Band gap, by material and method

KNb3O8 (Cmcm). Calculations give 2.64 eV with PBE, 4.97 eV with PBE0 and 2.67 eV with LDA. Experiment gives 3.06 eV (optical gap, solid-state synthesis, photocatalyst powder) and 3.7 eV (powder).

Ag3PS4 (Pmn21). Calculations give 2.25 eV with HSE06, 1.12 eV with PBE and 1.52 eV with r2SCAN. Measurements give 2.43 eV (optical gap, at room temperature, by diffuse reflectance).

antiperovskite Ni3CuN. Calculations give 0.00 eV with PBEsol, 0.00 eV with r2SCAN and 0.00 eV with PBE. Experiment gives 0 eV (perovskite, a metal, no gap).

USi3 (Pm-3m). Calculations give 0.00 eV with PBE, 0.00 eV with r2SCAN and 0.00 eV with HSE06. In the lab it is 0 eV (cubic, metallic, no gap).

triclinic NbS3. Calculations give 0.56 eV with r2SCAN, 1.09 eV with HSE06 and 1.10 eV with DD-RSH-CAM with spin-orbit coupling. In the lab it is 1.0 eV (photoconduction edge).

Y5Ir4Ge10 (P4/mbm). Calculations give 0.00 eV with r2SCAN. Measurements give 0 eV (tP38 (Co4Sc5Si10 type), a metal, no gap).

delafossite AgCrO2 (R-3m). Calculations give 2.99 eV with HSE06, 2.48 eV with GW (G0W0 from r2SCAN) and 1.61 eV with r2SCAN. Measurements give 1.68 eV.

γ-Bi2MoO6. Calculations give 3.21 eV with HSE06, 2.46 eV with r2SCAN+U and 3.62 eV with GW (G0W0 from r2SCAN). Experiment gives 2.7 eV (approximate value) and 2.66 eV (optical gap, powder, microspheres, Tauc plot).